Cr3Si-type Nb3Pt by LDA → theoretical Eg 0.00 eV [observed: band gap = 0 eV (A15, a metal, no gap)]
MgBeGe2P4 (space group C2) by GW (G₀W₀@r²SCAN) → theoretical Eg 2.08 eV
PdGeS2Se (space group C2/m) by DSH → theoretical Eg 2.41 eV
TiMo3W2PtAl (space group Pm) by r2SCAN → theoretical Eg 0.00 eV
Ag4AlGaB2S8 (space group C2) by TM → theoretical Eg 1.94 eV
MgAgCl3 (space group P-31m) by HSEsol → theoretical Eg 4.51 eV
Sc3RhNi2 (space group P4/mmm), (110) facet, 4.4-Å-thick slab by LDA → theoretical Eg 0.00 eV
TeAsCl (space group P3m1) by LDA → theoretical Eg 1.00 eV
SrAg2Te2 (space group P-3m1), (10-11) facet, 3.5-Å-thick slab by HSE06 → theoretical Eg 1.75 eV
chalcopyrite BeGeN2, (110) facet, 4.4-Å-thick slab by LDA → theoretical Eg 0.94 eV [observed: bulk BeGeN2 (Pmc21): band gap = 4.9 eV (powder, diffuse reflectance)]
Co3NiAl3 (space group R3m), (11-20) facet, 4.0-Å-thick slab by PBEsol+DMFT → theoretical Eg 0.00 eV
Ta8Ag (space group I4/mmm), (100) surface, 9.6 Å film by MS-PBEl → theoretical Eg 0.00 eV
RbNbS3 (space group Cmc21), (010) facet, 18.2-Å-thick slab by HSEsol → theoretical Eg 0.37 eV
pyrite-type SnN2 by PBEsol → theoretical Eg 1.07 eV
TlSe-type KInS2, (101) facet, 12.6-Å-thick slab by r2SCAN → theoretical Eg 2.67 eV
Zr2Se3Te (space group C2/m), sheet, 1 layer by HSE06+D3 → theoretical Eg 0.60 eV